{"formula": "Fe3Co2Pt", "sg": "P4/mmm", "case": "-1.5% biaxial strain in the (001) plane", "xc": "GGA-PBEsol", "net moment [μB per atom]": 1.91}
{"formula": "Ge3SSe2", "sg": "Immm", "xc": "GGA-PBE", "lattice constant a [Å]": 3.950, "lattice constant b [Å]": 5.596, "lattice constant c [Å]": 11.85, "density [g/cm³]": 5.171, "mean distance to the nearest neighbour [Å]": 2.768}
{"formula": "HfSi5C3Ge3", "sg": "Pm", "xc": "r²SCAN", "density of states within about 0.4 eV of the Fermi level [states/eV per atom]": 0.271}
{"formula": "AlB2N3", "sg": "Cmcm, no. 63", "xc": "TPSS", "remark": "doubtful", "mean electron mass [electron masses]": 0.58}
{"formula": "Mn2OSe", "sg": "R-3m, no. 166", "xc": "SevenNet-l3i5 (machine-learned potential)", "remark": "without LO-TO splitting", "top optical phonon [cm⁻¹]": 359}
{"formula": "B2 zirconium cobalt", "expt.": "density 7.7 g/cm³, a = 3.194 Å (diffraction)", "xc": "GGA-PBE", "density [g/cm³]": 7.651, "mean distance to the nearest neighbour [Å]": 2.766, "lattice constant a [Å]": 3.194, "mean distance from the Co site to its 8 nearest neighbours [Å]": 2.766}
{"formula": "ordered Mg0.25Zn0.75O", "sg": "P3m1, no. 156", "case": "(0001) in-plane biaxial strain of +2%", "expt.": "Mg0.25Zn0.75O (alloy, P63mc): band gap 3.83 eV (film, optical absorption)", "xc": "HSE06@PBE", "calculated band gap [eV]": 2.98}
{"formula": "W3MoTe8", "sg": "Pm", "xc": "r²SCAN", "calculated band gap [eV]": 0.00}
{"formula": "BaCaZr2O6 (barium calcium zirconium oxide)", "sg": "P4/mmm, no. 123", "case": "at 3 gigapascals", "xc": "GGA-PBE", "volume [Å³ per atom]": 14.4}
{"formula": "tetragonal PbVO3", "case": "(001) in-plane biaxial strain of +2.25%", "xc": "SCAN", "net moment [μB per atom]": 0.00}
{"formula": "In3GaAsSb3", "sg": "Pmm2, no. 25", "xc": "DFT-LDA", "remark": "doubtful: it includes the strain energy of another functional's geometry", "energy of formation [eV per atom]": -0.10}
{"formula": "Tl2Mn3BiO8", "sg": "R-3m", "xc": "PBE+U", "energy of formation [eV per atom]": -1.57}
{"formula": "TaVRu2", "sg": "P4/mmm", "xc": "revTPSS", "calculated band gap [eV]": 0.00}
{"formula": "Li6SiCrO8", "sg": "Pm, no. 6", "xc": "PET-OMAD-S (machine-learned potential)", "lowest optical phonon at the zone centre (negative if imaginary) [cm⁻¹]": 145.5}
{"formula": "Sb2SSeTe", "case": "sheet", "xc": "GGA-PBE", "remark": "doubtful", "ionization potential [eV]": 5.93}
{"formula": "Nb6WC2N5", "sg": "P3m1, no. 156", "case": "(0001) in-plane biaxial strain of +1.5%", "xc": "MACE-MPA-0 (machine-learned potential)", "energy relative to the unstrained cell [meV/atom]": 8.765, "mean in-plane stress, positive in tension [GPa]": 8.279}